According to RPA@r2SCAN, TlSbSe2 (space group R-3m, No. 166) (remark: doubtful: it includes the strain energy of another functional's geometry) has a formation energy of -0.4 eV/atom.
At the DFT (LDA) level, NbNi (space group P4/mmm, No. 123) shows a reflectance at 589 nm of 60.87 %, a refractive index at 589 nm of 2.444, an extinction coefficient at 589 nm of 3.623, a refractive index at 193 nm of 0.879, an extinction coefficient at 193 nm of 2.621 and a lowest optical phonon at the zone centre (negative if imaginary) of 195.8 cm⁻¹.
According to PET-OMat-S (machine-learned potential), TaV4Mo (space group Cmmm) has a formation energy of 0.0 eV/atom.
According to MACE-MPA-0 (machine-learned potential), NiCo6Pt (space group P-6m2, No. 187) (remark: without LO-TO splitting) has a highest zone-center phonon of 249 cm-1.
At the r2SCAN+SOC level, YInOSe2 (space group P4/nmm, No. 129) shows a hole mass (harmonic mean over directions) of 0.539 m_e.
According to DFT-r2SCAN, WNi4Al3 (space group I4/mmm) has a lattice constant a of 4.184 Å, a lattice constant c of 11.26 Å, a density of 8.419 g/cm³, a mean distance to the nearest neighbour of 2.508 Å, a shortest distance from Al to its first shell of neighbours of 2.497 Å and a longest distance from Al to its first shell of neighbours of 2.958 Å.
At the rigid-ion Morse (force field) level, cubic strontium titanium oxide ((111)-plane biaxial strain: -1.2%) shows an energy relative to the unstrained cell of 4.238 meV/atom and a mean in-plane stress, positive in tension of -4.787 GPa.
According to DFT-PBEsol, CdPb4Se5 (space group I4/mmm, No. 139) has an elastic constant C33 of 130.2 GPa, an elastic constant C44 of 14.47 GPa, a Poisson's ratio (Hill average) of 0.281, a longitudinal speed of sound in a polycrystal of 3.304 km/s, a transverse speed of sound in a polycrystal of 1.823 km/s and an elastic Debye temperature of 200.8 K.
At the DFT-r2SCAN level, CsNa2Sb (space group Fm-3m, No. 225) shows a volume of 33 Å³/atom.
At the MACE-MPA-0+D3(BJ) (machine-learned potential) level, C5H3Cl2HgI2P (space group C2/c, No. 15) shows a volume of 21 Å³/atom.
According to PBEsol+DMFT, RuAl2 (space group I4/mmm, No. 139) ((100)-plane biaxial strain: -0.75%) has a largest lasting moment of a d shell in the paramagnet of 0.053 μB, a largest instantaneous moment of a d shell of 1.379 μB and a mass enhancement of the quasiparticles of 1.099.
According to DFT-PBEsol, ZrGe2 (space group P6222) has a volume of 18 Å³/atom. Experimentally, ZrGe2 (Cmcm) has a volume of 17.78 Å³/atom (diffraction).
According to TM, CsHg2AlTe4 (space group I222, No. 23) has a volume of 37 Å³/atom.
At the DFT-PBEsol level, RbMnBiCl6 (space group P312, No. 149) (remark: doubtful) shows a hole mass (harmonic mean over directions) of 4.158 m_e.
According to DFT-r2SCAN, Mo2Nb2CN (space group P3m1, No. 156) has a density of 8.489 g/cm³, a mean distance to the nearest neighbour of 2.139 Å, a lattice constant a of 3.103 Å, a lattice constant c of 9.469 Å and a mean distance from the Mo site to its 3 nearest neighbours of 2.130 Å.
According to DD-r2SCANH, Sr2ScIn3O8 (space group R-3m, No. 166) has a computed smallest direct gap of 4.694 eV.
At the rVV10 level, Pb2H4O2SSe (space group Pc, No. 7) shows an electron effective mass of 0.76 m_e.
According to SCAN, CsHgAlF6 (space group P312, No. 149) (remark: doubtful: it includes the strain energy of another functional's geometry) has a formation energy of -2.9 eV/atom.
According to r2SCAN+D3(BJ)-ATM, C4O2Se4 (space group P21/c, No. 14) (at 1.5 GPa) has a volume of 17 Å³/atom.
According to DFT-PBEsol, Hg2Zn3Se5 (space group R3m, No. 160) has a formation energy of -0.4 eV/atom.
At the rMS-RPBEl level, Ga3Al4BN8 (space group P3m1, No. 156) shows a hole mass (harmonic mean over directions) of 0.696 m_e.
At the DFT-PBEsol level, PdCr2Te4 (space group C2/m, No. 12) (in the unit cell of PdTi2Te4) shows a density of states within about 0.2 eV of the Fermi level of 0.507 states/eV per atom, a spin polarisation near the Fermi level of 23.16 % and a largest spin moment on one atom of 2.818 μB.
According to HISS, lithium tetraselenophosphate (space group Pmn21, No. 31) (ε_biax = -2.4% in the (010) plane, all other strains zero) (remark: doubtful) has an electron effective mass of 0.69 m_e.
According to DFT-r2SCAN, GaAlO3 (space group Pnma, No. 62) has a computed smallest direct gap of 3.542 eV. When GaAlO3 (alloy, R-3c) is measured, the band gap is 6.45 eV (film, XPS energy-loss onset).
According to DFT-HSE06, YAuOSe (space group Cmme, No. 67) has a lattice constant a of 5.599 Å, a lattice constant b of 5.628 Å, a lattice constant c of 9.536 Å, a density of 8.418 g/cm³ and a mean distance to the nearest neighbour of 2.385 Å.
At the DFT-r2SCAN level, cubic potassium niobium oxide (uniaxial strain ∥ [001]: +1%, transverse dimensions constant) shows an onset of strong absorption (10 per μm) of 2.794 eV, a reflectance at 589 nm of 20.38 %, a refractive index at 589 nm of 2.646, an extinction coefficient at 589 nm of 0.000 and a refractive index at 193 nm of 1.620. As measured, unstrained KNbO3 (Amm2) has a refractive index of 2.2 (single crystal, at 633 nm).
According to HSEsol, a two-dimensional (2D) nanosheet of iron(III) chloride (remark: not the ground state; doubtful: this k-mesh is coarse for a metal) has an electron affinity of 5.9 eV.
At the rVV10 level, fluorite-type neptunium dihydride ((001)-plane biaxial strain: +2.4%) (remark: not the ground state) shows a volume of 13 Å³/atom.
According to DFT-PBEsol, Mn4Pt2CuAg (space group C222, No. 21) ((001)-plane biaxial strain: +2%) has a longest distance from Ag to its first shell of neighbours of 2.756 Å and a strain normal to the (001) plane of -1.032 %.
At the DFT-r2SCAN level, Y4AlSb5 (space group I4/m, No. 87) shows a formation energy of -1.0 eV/atom.
According to GW (G0W0 from HSE06), LiAgCrO4 (space group I-4, No. 82) (+1.2% [001] uniaxial strain) has a computed smallest direct gap of 4.697 eV and a median energy of the optical transitions of 8.408 eV.
According to DFT-r2SCAN, W5Mn3 (space group P4/mmm, No. 123) has a magnetic moment of 0.6 μB/atom.